Simulation summary

compound, symmetry, case, theory, result, experimental value
HfZr2GeO8, P-4m2, -, SevenNet-l3i5 (machine-learned potential), volume per atom 11 Å³ per atom, -
AuNiSn2, P-6m2, -2.4% biaxial strain in the (0001) plane, MACE-MPA-0 (machine-learned potential), volume per atom 20 Å³ per atom, -
CaZrO3, P3m1, "+2% biaxial strain in the (0001) plane, other dimensions held", LDA, "lowest optical phonon frequency at Γ (imaginary shown as negative) 164.7 cm-1; relative permittivity ε_r (electronic contribution, averaged over directions) 4.670; directionally averaged long-wavelength refractive index 2.161; refractive index difference n_e − n_o -0.074", "unstrained CaZrO3 (orthorhombic perovskite, Pnma): refractive index 2.06 (at 589 nm, greatest principal value)"
La2Mn2O3Se2, I4/mmm, "under uniaxial strain of -3% in the [100] direction, other dimensions fixed", LDA, highest spin moment of any atom 4.430 Bohr magnetons, "unstrained La2Mn2O3Se2 (tetragonal layered, I4/mmm): ordered moment 4.5 μB (for Mn, neutron powder diffraction)"
Pb5Ge3Si2, Cm, -, PET-MAD-S 1.6 (machine-learned potential), Voigt–Reuss–Hill shear modulus 21.63 GPa; polycrystalline Young's modulus (Hill) 56.18 GPa, -
Hf2SiMoN4, P4mm, -, PBE, volume per atom 11 Å³ per atom, -
SnSi2O6, C2, -, SevenNet-l3i5+D3(BJ) (machine-learned potential), Voigt–Reuss–Hill shear modulus 23.06 GPa; polycrystalline Young's modulus (Hill) 56.92 GPa; ν (Hill average) 0.234; longitudinal sound velocity v_l (polycrystalline) 4.298 km s⁻¹; transverse elastic wave velocity in the polycrystal 2.533 km s⁻¹; Θ_D (elastic) 347.5 K, -
LaYO3, P3m1, at 10 GPa, SevenNet-0 (machine-learned potential), volume per atom 14 Å³ per atom, -